Calculated properties

Task: estimate the GGA-PBEsol result for AgKO₂ [C2/c] (+1.5% biaxial strain parallel to (001)).
Answer: cell volume per atom 20.0 Å³ per atom

Q: What does GFN1-xTB (tight binding) give for In7P5As2 [R3m]?
A: The cell volume per atom is 27.0 Å³ per atom.

Task: estimate the HSE result for SiGe [Amm2].
Answer: cell volume per atom 21.4 Å³ per atom

Q: What does r²SCAN give for Heusler Co₂MnSi (+4.5% biaxial strain parallel to (110))?
A: The cell volume per atom is 11.5 Å³ per atom.
Experiment gives unstrained Co2MnSi (Fm-3m) a volume of 11.09 Å³/atom (diffraction).

Q: What does r²SCAN+rVV10+SOC give for Ag₂TeI₆ [R-3]?
A: The cell volume per atom is 35.4 Å³ per atom.

Q: What does r²SCAN give for SnGaPt₄ [P4/mmm]?
A: The cell volume per atom is 17.9 Å³ per atom.

Q: What does r²SCAN give for Pb2GeSn [Pmm2] (at 4.5 GPa)?
A: The cell volume per atom is 32.1 Å³ per atom.

Q: What does r²SCAN give for ZnPt₄MgSb [P4/mmm]?
A: The cell volume per atom is 16.8 Å³ per atom.

Task: estimate the DFT-LDA result for tetragonal silicon disulfide (+1.6% biaxial strain parallel to (110)).
Answer: cell volume per atom 20.8 Å³ per atom
As measured, unstrained SiS2 (I-42d) has a volume of 21.34 Å³/atom (diffraction).

Task: estimate the N12 result for PdFe₃C [Pm-3m].
Answer: cell volume per atom 10.7 Å³ per atom

Q: What does r²SCAN give for CsCl-type KH [Pm-3m] (remark: doubtful)?
A: The cell volume per atom is 19.1 Å³ per atom.
As measured, KH (Fm-3m) has a volume of 23.15 Å³/atom (diffraction).

Task: estimate the r²SCAN result for chalcopyrite silver gallium telluride.
Answer: cell volume per atom 30.7 Å³ per atom
Experiment gives AgGaTe2 (I-42d) a volume of 29.51 Å³/atom (diffraction).

Q: What does PET-OMat-S (machine-learned potential) give for c-Zr3N4 [I-43d]?
A: The cell volume per atom is 11.2 Å³ per atom.
As measured, it has a volume of 10.94 Å³/atom (diffraction).

Q: What does r²SCAN+D3(BJ) give for HBiS2 [C2/m]?
A: The cell volume per atom is 23.5 Å³ per atom.

Task: estimate the GGA-PBEsol result for YPd2Al [P63/mmc] (at 3 GPa).
Answer: cell volume per atom 17.8 Å³ per atom

Task: estimate the GGA-PBEsol result for orthorhombic NiGe [Pnma] (-3% biaxial strain in the (001) plane).
Answer: cell volume per atom 12.8 Å³ per atom
Measurements on unstrained NiGe (Pnma) find a volume of 13.40 Å³/atom (diffraction).